DFT results

## orthorhombic NiPdPtFe (space group Pmmm), (010)-plane biaxial strain: -2.4%
PBE results
average DOS within approximately ±0.2 eV of the Fermi level: 0.901 states/eV per atom
near-E$_{F}$ spin polarization: -56.77 %
largest single-site spin moment (m$_{max}$): 3.163 μB
E$_{strain}$: 13.59 meV per atom
⟨σ$_{∥}$⟩ (tension positive): -6.859 GPa

## PbTiO2S (space group P4mm), at 5 GPa
r2SCAN results
remark: doubtful
electron effective mass m*: 0.88 m_0

## tetragonal CdPbSSe (space group P4/mmm)
SevenNet-l3i5 (machine-learned potential) results
formation energy per atom: -0.5 eV atom⁻¹

## rhombohedral Hf$_{5}$CAs$_{4}$ (space group R$\bar{3}$m)
MACE-MPA-0 (machine-learned potential) results
formation energy per atom: -0.9 eV atom⁻¹

## tetragonal perovskite lead titanate
PBE results
a: 3.837 Å
unit-cell parameter c: 4.767 Å
crystallographic density D$_{x}$: 7.171 g/cc
avg. NN distance r$_{NN}$: 1.990 Å
experiment: a = 3.902, c = 4.156 Å (tetragonal perovskite, single crystal, 298 K, neutron diffraction), density 7.9 g/cm³ (single crystal)

## tetragonal NiCoFe$_{2}$ (space group P4/mmm), +1% uniaxial deformation along [001]
LDA results
a: 2.836 Å
unit-cell parameter c: 5.264 Å
crystallographic density D$_{x}$: 8.991 g/cc
avg. NN distance r$_{NN}$: 2.397 Å
minimum first-shell distance around Fe: 2.396 Å
first-shell Fe bond distance (max.): 2.836 Å

## WTiC (space group Pna21)
MACE-MPA-0 (machine-learned potential) results
volume per atom: 13 Å^3/atom

## ScGaN2 (space group P3m1), +2% biaxial strain in the (11-20) plane
GW (G0W0 from PBE) results
computed minimum direct band gap: 2.819 eV

## CdNi2Br6, sheet, -1% uniaxial strain in its plane, at right angles to a shortest lattice vector
LDA results
VBM depth below vacuum: 6.0 eV

## hexagonal SiSn (space group P6$_{3}$mc)
PBE results
frequency of the lowest Γ-point optical mode (negative values denote imaginary frequencies): 47.47 cm^-1

## rhombohedral Ga$_{2}$In$_{5}$N$_{7}$ (space group R3m)
PBEsol results
a: 3.428 Å
unit-cell parameter c: 59.11 Å
crystallographic density D$_{x}$: 6.722 g/cc
avg. NN distance r$_{NN}$: 2.061 Å

## 2H-tungsten diselenide
r2SCAN+rVV10 results
remark: without LO-TO splitting
highest phonon wavenumber at q = 0 (without LO–TO splitting): 311 cm^-1
experiment: highest zone-centre phonon 310 cm⁻¹ (resonant Raman scattering)

## rhombohedral SnGeSi$_{12}$ (space group R3m)
PBEsol results
formation energy per atom: 0.1 eV atom⁻¹

## PbCdI4 (space group P2/m)
rev-vdW-DF2 results
computed E$_{gap}$: 2.0 eV

## Au2ZnSnO4 (space group P-3m1)
MACE-MPA-0 (machine-learned potential) results
volume per atom: 15 Å^3/atom

## tetragonal RuFe (space group P4/mmm), -0.5% uniaxial deformation along [100]
PBE results
remark: doubtful
average DOS within approximately ±0.2 eV of the Fermi level: 1.425 states/eV per atom
mean magnitude of the group velocity on the Fermi surface: 4.261 10⁵ m/s
E$_{strain}$: 0.554 meV per atom
uniaxial stress (tension positive): -2.742 GPa

## MnP-type nickel monosilicide (space group Pnma)
SCAN results
remark: doubtful: it includes the strain energy of another functional's geometry
relative energy E$_{rel}$ (reference: P213 structure): -92.68 meV per atom

## monoclinic Ga$_{3}$AsP$_{2}$O$_{12}$ (space group C2), (100)-plane biaxial strain: -0.8%
PBEsol results
remark: without LO-TO splitting
highest phonon wavenumber at q = 0 (without LO–TO splitting): 1155 cm^-1

## NaBaHfBiO6 (space group F-43m), -2.25% uniaxial strain along [110]
LDA results
computed minimum direct band gap: 1.295 eV

## hafnium ditelluride, 2D form, under an in-plane biaxial strain of +1%
PW91 results
vacuum work function: 4.8 eV

## C49 HfSi2 (space group Cmcm)
MACE-MPA-0 (machine-learned potential) results
volume per atom: 16 Å^3/atom
experiment: volume 16.23 Å³/atom (diffraction)

## B-niobium pentoxide (space group C2/c), -1.5% uniaxial deformation along [100]
PBEsol results
electron effective mass m*: 1.23 m_0
experiment: Nb2O5 (α): electron mass 4 m_e (oxygen-deficient, n-type, Seebeck effect)

## CuCrO2 (space group C2/m), -0.5% biaxial strain in the (001) plane
HSE06 results
largest single-site spin moment (m$_{max}$): 2.867 μB
experiment: CuCrO2 (R-3m): ordered moment 2.8 μB (for Cr, give or take 0.2, the largest moment of an elliptical helix, at 5 K, by neutron diffraction, on a single crystal)

## orthorhombic Ni$_{2}$Pd$_{3}$RhFe$_{2}$ (space group Pmmm)
MACE-MPA-0 (machine-learned potential) results
volume per atom: 14 Å^3/atom

## hexagonal In$_{6}$SiS (space group P$\bar{6}$m2)
PBEsol results
average DOS within approximately ±0.2 eV of the Fermi level: 0.394 states/eV per atom

## monoclinic Sn$_{3}$Si$_{2}$GeO$_{12}$ (space group P2), under 5 GPa pressure
PBE results
volume per atom: 13 Å^3/atom

## monoclinic Co$_{3}$PtGe$_{4}$ (space group Pm)
PET-OMat-S (machine-learned potential) results
Hill shear modulus: 64.08 GPa
modulus of elasticity (Hill average): 168.3 GPa

## trigonal SnTiS$_{3}$Se (space group P3m1)
vdW-DF-cx results
remark: doubtful: it includes the strain energy of another functional's geometry
formation energy per atom: -0.9 eV atom⁻¹

## orthorhombic NiIr$_{3}$Si$_{8}$ (space group Pmmm)
LDA (VWN) results
computed E$_{gap}$: 0.0 eV

## monoclinic Ni$_{3}$PdSi$_{4}$ (space group Pm), (100)-plane biaxial strain: +2%
GFN1-xTB (tight binding) results
remark: doubtful: it relaxed to a cell whose proportions differ from the given one's by over 8%
E$_{strain}$: 4.243 meV per atom
⟨σ$_{∥}$⟩ (tension positive): 1.929 GPa

## Co2NiSi6 (space group P-3m1), -1.5% biaxial strain in the (0001) plane
PBEsol results
volume per atom: 12 Å^3/atom

## NbPSe (space group Immm), +2% uniaxial strain along [010]
PBEsol results
volume per atom: 17 Å^3/atom
experiment: unstrained NbPSe (Immm): volume 17.15 Å³/atom (diffraction)